r²SCAN predicts that Bi6UO12 (space group R-3) has a ρ of 8.96 g/cm3, a formation energy with respect to competing phases of -13 meV atom⁻¹ and a crystal binding energy relative to isolated atoms of 4.55 eV per atom.
HSE06 gives monoclinic germanium phosphide a calculated band gap of 1.11 eV. In the lab, it shows a band gap of 0.9 eV.
r²SCAN gives WTcSb (space group F-43m) a total magnetic moment per atom of 0.00 μ_B/atom.
r²SCAN predicts that Tm2Zn17 (space group R-3m) has a modulus of rigidity of 62 GPa and a modulus of elasticity of 153 GPa.
HSE06 gives PbTiS3 (space group Pnma) a calculated band gap of 1.25 eV.
r²SCAN+rVV10 predicts that BaNiS2 (space group Cmcm) has a total magnetic moment per atom of 0.00 μ_B/atom.
r²SCAN gives NaSr3TaO6 (space group R-3c) a total (electronic + ionic) dielectric constant of 16.3.
r²SCAN predicts that LaAgH2 (space group Cmcm) has a formation energy of -0.44 eV per atom.
r²SCAN+rVV10 predicts that Cs3Nb2Cl15 (space group P321) has a V/N of 33.5 Å³ per atom.
r²SCAN gives LiCa2SiN3 (space group C2/m) a r2SCAN electronic dielectric constant of 4.77.
r²SCAN predicts that indium oxyhydroxide (space group Pmn21) has a V/N of 10.0 Å³ per atom. Measurements on it find a volume of 9.80 Å³/atom (diffraction).
HSE06+D3 predicts that WMo2Te6 (space group P-6m2) has a V/N of 23.8 Å³ per atom.
r²SCAN gives MnPd2Te (space group Fm-3m) a formation energy of -0.29 eV per atom.
vdW-DF-cx predicts that tsumoite (bismuth monotelluride) has a V/N of 33.9 Å³ per atom. As measured, it has a volume of 33.89 Å³/atom (diffraction).
a learned potential, on a structure that the potential relaxed and DFT didn't gives Li2CuBeP2 (space group P-4m2) a MLIP-relaxed volume (no DFT relaxation) of 13.35 Å³ per atom, a MLFF formation energy E_form of the MLFF-optimised structure without DFT re-optimisation of -0.514 eV per atom and a MLIP energy above competing phases (MLIP-relaxed structure, no DFT relaxation) of 59 meV atom⁻¹.
r²SCAN+rVV10 predicts that CaInTeI2 (space group P-3m1) has an electron effective mass for density of states calculations of 0.38 m_0, a lightest principal electron mass of 0.17 m_0, an electron effective mass in the heaviest direction of 12.38 m_0, an energy of the next band above the CBM at the same k-point, relative to the CBM of 0.86 eV, a DOS effective mass md* for holes of 3.21 m_0 and a smallest principal effective mass of holes of 2.51 m_0.
HSE06 gives K2Pd3Te4 (space group Fmmm) a calculated band gap of 0.60 eV.
Boltzmann equation in r²SCAN predicts that Li2BeBrCl3 (space group R-3) (temperature: 300) has a ⟨Γ/ω⟩ (phonon BTE, r2SCAN, 300 K) of 9.4 %.
r²SCAN+rVV10 predicts that PuBr3-type dysprosium(III) chloride (remark: 4f moments left out) has a total magnetic moment per atom of 0.00 μ_B/atom.
HSE06 with spin-orbit coupling gives AgBiHgI6 (space group P312) a CBM spin splitting (HSE06) of 183 meV, an Eg (HSE06+SOC) of 1.61 eV, a valence-band-edge spin splitting calculated with HSE06 of 0.000 meV, a HSE06 valence-band-edge Rashba constant of 0.03 eV Å, an offset of the smallest direct gap above the band gap from the HSE06 hybrid functional with spin-orbit interaction of 0.03 eV and a valley splitting Δv of the valence band edge at the HSE06 level of 0.000 meV.
r²SCAN+rVV10 gives Cs2NiBi2 (space group Cmcm) a calculated band gap of 0.31 eV.
PBEsol gives ThVB4 (space group Pbam) a ρ of 8.44 g/cm3 and a total DOS at the Fermi energy of 0.30 per eV per atom.
r²SCAN+U+rVV10 predicts that cesium manganese tribromide (space group P63/mmc) has a formation energy of -1.64 eV per atom.
r²SCAN gives ThZn2Al2 (space group I4/mmm) a formation energy of -0.44 eV per atom.